cubic BaF2 in Fm-3m by PET-OMAD-S (machine-learned potential) (remark: without LO-TO splitting) => highest optical phonon frequency at Γ 236 1/cm; vs observed: highest zone-centre phonon = 240.9 cm⁻¹ (fluorite, single crystal, 300 K, Raman spectroscopy)
C1 Ru1 Zr2 in P63/mmc by PET-OMat-S (machine-learned potential) => mean atomic volume 16 Å^3/atom
rocksalt CsF, at p = 3 GPa by PBEsol => bulk modulus K 41 GPa; vs observed: CsF (NaCl structure, Fm-3m) at ambient pressure: bulk modulus = 23.89 GPa (298 K, from single-crystal elastic constants)
YSeH in P-6m2, +2.4% uniaxial strain along [11-20] by GW (G₀W₀@PBE) => computed minimum vertical band gap 2.811 eV